| crystal | space group | case | theory | remark | result | lab value |
|---|---|---|---|---|---|---|
| Co3Ni2Cu2 | C2/m | - | r2SCAN meta-GGA | - | formation energy 0.06 eV atom⁻¹ | - |
| CsCl-type AgLa | - | - | r2SCAN meta-GGA | - | atomic volume 27.8 Å³ per atom | volume = 26.58 Å³/atom (diffraction) |
| Ni<sub>4</sub>SnSb | P4mm | - | r2SCAN meta-GGA | without LO-TO splitting | ω<sub>max</sub>(Γ) 242 cm-1 | - |
| AlCl3 | R-3 | on the lattice of CoCl3 | SOGGA | - | calculated smallest direct gap 5.292 eV | - |
| Pt<sub>3</sub>Cu<sub>4</sub> | R3m | at a pressure of 1.5 GPa | DFT-LDA | - | mean density of states in a window of roughly ±0.2 eV centred on E<sub>F</sub> 0.502 states/eV per atom | - |
| Nb<sub>2</sub>Co<sub>5</sub>NiAl<sub>4</sub> | I4/mmm | - | r2SCAN meta-GGA | - | calculated band gap 0.00 eV | - |
| Na<sub>2</sub>BaBe<sub>2</sub>F<sub>8</sub> | R-3m | in the unit cell of Na<sub>2</sub>SrBe<sub>2</sub>F<sub>8</sub> | HSE06+BSE | - | electron–hole binding energy of the lowest direct excitonic state 1.475 eV; optical gap (lowest bright exciton) 7.944 eV; refractive index n at 589 nm with electron-hole interaction 1.489 | - |
| CdHgZn<sub>2</sub>Te<sub>4</sub> | Pm | (001)-plane biaxial strain: +2.4%, cell clamped out of plane | HSE06 hybrid DFT | - | calculated smallest direct gap 0.976 eV; hole eff. mass (directional harmonic avg.) 0.213 m_0; half-trace of the in-plane stress tensor (compression negative) 2.182 GPa | - |
| UCo2Ge2 | I4/mmm | +2.4% biaxial strain in the (001) plane, other dimensions held | DFT (PBEsol) | - | lowest optical-branch frequency at the BZ center (negative for an imaginary mode) 87.05 cm-1 | - |
| Y<sub>4</sub>GaAlN<sub>6</sub> | C2/m | in the unit cell of Y<sub>4</sub>GaScN<sub>6</sub> | HSE06 hybrid DFT | - | calculated smallest direct gap 2.589 eV | - |
| Cd6S2Se3Te | Cm | +1.6% biaxial strain in the (001) plane | HSE06 hybrid DFT | - | atomic volume 29.1 Å³ per atom | - |
| Li<sub>7</sub>TaO<sub>6</sub> | R3 | - | r2SCAN meta-GGA | - | density 4.229 g/cm3; mean nearest-neighbour distance 1.911 Å; lattice parameter along the a axis 5.512 Å; length of lattice vector c 14.57 Å; Ta-site bond length averaged over the 6 nearest neighbours 2.009 Å | - |
| ordered Mg<sub>0.4</sub>Zn<sub>0.6</sub>S | Imm2 | - | r2SCAN meta-GGA | - | electron effective mass m* 0.23 m_0 | - |
| RuGeO<sub>4</sub> | Cmmm | - | r2SCAN meta-GGA | doubtful: the average over energy may be far from the value at the Fermi level itself, and can even change the other way | mean density of states in a window of roughly ±0.2 eV centred on E<sub>F</sub> 0.498 states/eV per atom | - |
| Cu<sub>2</sub>ZnSnS<sub>2</sub>Se<sub>2</sub> | C2 | - | GAM | - | atomic volume 23.3 Å³ per atom | - |
| SrEu<sub>3</sub>Mg<sub>4</sub> | P4/mmm | - | PBEsol+U | - | magnetic moment per atom 2.72 μ_B/atom | - |